We ran hybrid DFT (HSE06) on Zr3TaV4Ge4 (I4mm) and found that its cell volume per atom is 16.2 Å³ per atom. We ran DFT (r2SCAN) on HgBe4SSe4 (R3m) and found that its cell volume per atom is 18.7 Å³ per atom. When Zn₃SSeTe (Cm, No. 8) is calculated with DFT (PBEsol), the cell volume per atom is 22.9 Å³ per atom. We ran PET-OMat-S (machine-learned potential) on AlKSbH (R3m, No. 160) and found that its cell volume per atom is 26.7 Å³ per atom. We ran r²SCAN+rVV10 on stannite SnMnCu₂S₄ ((110)-plane biaxial strain: +1.5%) and found that its cell volume per atom is 20.4 Å³ per atom. In the lab, unstrained Sr2Si (Pnma) shows a volume of 33.35 Å³/atom (diffraction). We ran DFT (r2SCAN) on cubic Sr₂Si ((001)-plane biaxial strain: -1.6%) and found that its cell volume per atom is 36.0 Å³ per atom. We ran DFT (PBEsol) on MgPd5Te (P4/mmm) and found that its cell volume per atom is 16.6 Å³ per atom. We ran WC on Cu₄PdSr (F4̄3m, No. 216) and found that its cell volume per atom is 14.8 Å³ per atom. We ran hybrid DFT (HSE06) on ScAgTe2 (R3m) and found that its cell volume per atom is 29.3 Å³ per atom. We ran DFT (r2SCAN) on ZnLiNaO₂ (P3m1, No. 156) and found that its cell volume per atom is 10.7 Å³ per atom. When Zn₃MgSe₂Te₂ (P3m1, No. 156) is calculated with DFT (PBEsol), the cell volume per atom is 26.2 Å³ per atom. We ran MS1 on IrRbNaKH₆ (F4̄3m, No. 216) and found that its cell volume per atom is 14.8 Å³ per atom. When Sc₂LaH₃At₆ (Cm, No. 8) is calculated with HSE06+D3(BJ), the cell volume per atom is 25.7 Å³ per atom. When HfB (Cmcm, No. 63) is calculated with PET-OMAD-S (machine-learned potential), the cell volume per atom is 12.7 Å³ per atom. When LaFClI (R3m, No. 160) ((0001)-plane biaxial strain: +0.75%) is calculated with HSE06+D3, the cell volume per atom is 28.6 Å³ per atom. We ran DFT (r2SCAN) on BiYNa₂Se₄ (P2/m, No. 10) and found that its cell volume per atom is 26.3 Å³ per atom.